In the lab, MgMoO4 (C2/m) shows an optical gap of 4.97 eV (the energy at which the edge's Urbach tails converge, from 100 to 500 K, by optical absorption, on a single crystal).
Q: What does HISS give for wolframite-type MgMoO4 in No. 13 (-3.6% biaxial strain in the (001) plane, other dimensions held)?
A: The computed E_g is 4.7 eV.

Task: estimate the DFT-HSE06 result for B7 N5 P2 in No. 119.
Answer: computed E_g 1.6 eV

As measured, CdGa2O4 (Fd-3m) has a band gap of 3.5 eV (powder, diffuse reflectance).
Task: estimate the WC result for the cadmium gallium oxide CdGa2O4 in No. 111.
Answer: computed E_g 1.5 eV

Task: estimate the sX-LDA result for Sc2Br4ICl in Cm.
Answer: computed E_g 3.4 eV

Task: estimate the DFT-HSE06 result for Rh1 Sb1 Se1 in No. 198.
Answer: computed E_g 1.2 eV

Q: What does vdW-DF3-opt2 give for the cesium sodium iridium chloride Cs2NaIrCl6 in No. 225 (-0.8% uniaxial strain along [110])?
A: The computed E_g is 1.4 eV.

Q: What does DFT-HSE06 give for the gold sulfide Au2S in No. 224 (at 2 GPa)?
A: The computed E_g is 2.9 eV.

Task: estimate the DFT-HSE06 result for WAlO4 in C2/m (+3% shear strain between [100] and [010]).
Answer: computed E_g 2.3 eV

Q: What does GW (G0W0@r2SCAN) give for Cd1 Cu2 Se2 Si1 Te2 in No. 5?
A: The computed E_g is 1.0 eV.

Q: What does HSE06+D3 give for LaHBrI in R3m (on the lattice of LaFBrI)?
A: The computed E_g is 4.4 eV.

Q: What does DFT-HSE06 give for the Li-Cu compound Li5Cu3 in No. 123?
A: The computed E_g is 0.0 eV.

Task: estimate the DFT-PBEsol result for Mo1 S2 Se2 Sn1 in No. 187.
Answer: computed E_g 0.0 eV

Q: What does DFT-PBEsol give for Cd2 Hg1 Mg2 S6 Zn1 in No. 8?
A: The computed E_g is 1.4 eV.

Q: What does DFT-HSE06 give for the Y-Pt-Ag compound YPt2Ag in No. 139?
A: The computed E_g is 0.0 eV.

Experiment gives unstrained NiSi (Pnma) a band gap of 0 eV (metallic, no gap).
Q: What does DFT-HSE06 give for MnP-type NiSi (+3% biaxial strain in the (001) plane)?
A: The computed E_g is 0.0 eV.

Experimentally, unstrained MgGeO3 (Pbca) has an optical gap of 5.68 eV (polycrystal, 295 K, diffuse reflectance).
Q: What does HSE12 give for post-perovskite MgGeO3 (+1% biaxial strain in the (100) plane)?
A: The computed E_g is 5.1 eV.

Q: What does M06-SX give for Ga3 P1 Sb2 in No. 119 (at 1.5 GPa)?
A: The computed E_g is 1.0 eV.

In the lab, unstrained Mg2 O4 Si1 (forsterite, Pnma) shows a band gap of 7.8 eV.
Q: What does HSE12 give for Mg2 O4 Si1 in No. 164 (+1.2% uniaxial strain along [1-100])?
A: The computed E_g is 7.2 eV.

Q: What does HSE06+D3(BJ) give for Sn2PtS3Se3 in P3m1 (+1.2% uniaxial strain along [0001])?
A: The computed E_g is 0.8 eV.

When CdS (F-43m) is measured, the band gap is 2.42 eV (sphalerite, 298 K).
Q: What does DFT-r2SCAN give for zinc-blende CdS in F-43m?
A: The computed E_g is 1.5 eV.

Task: estimate the DFT-HSE06 result for the potassium selenide KSe in No. 64.
Answer: computed E_g 2.5 eV

Task: estimate the TASK result for the lanthanum oxide LaO2 in No. 12.
Answer: computed E_g 4.5 eV

Task: estimate the HSEsol result for MoPt2-type VPt2 (-2.25% biaxial strain in the (010) plane, other dimensions held).
Answer: computed E_g 0.0 eV

Q: What does DFT-HSE06 give for the Mg-Fe-Pt compound MgFePt2 in No. 123?
A: The computed E_g is 0.0 eV.

Q: What does r2SCAN+D4 give for the indium aluminum antimonide InAl3Sb4 in No. 25 (+1.6% uniaxial strain along [100])?
A: The computed E_g is 1.2 eV.

Q: What does DFT-HSE06 give for Cd1 Mg2 Pb1 Se6 Zn2 in No. 8?
A: The computed E_g is 2.2 eV.

Task: estimate the WC result for the scandium gallium aluminum nitride ScGaAl2N4 in No. 156 (+0.5% uniaxial strain along [0001]).
Answer: computed E_g 2.9 eV

Task: estimate the LDA+U result for KCoO2 in P4/nmm (remark: not the ground state).
Answer: computed E_g 0.9 eV

Experiment gives Cd0.5Ca0.5O (alloy, Fm-3m) an optical gap of 2.83 eV.
Task: estimate the vdW-DF result for the calcium cadmium oxide CaCdO2 in No. 123.
Answer: computed E_g 0.4 eV

Q: What does r2SCANh give for Ca2 S1 Se1 in No. 166 (+0.75% biaxial strain in the (0001) plane)?
A: The computed E_g is 3.2 eV.

Q: What does DFT-HSE06 give for the zinc cadmium mercury sulfide ZnCdHg2S4 in No. 82?
A: The computed E_g is 1.4 eV.

Q: What does r2SCAN+rVV10 give for In4 P4 Pb1 Se1 in No. 160?
A: The computed E_g is 0.5 eV.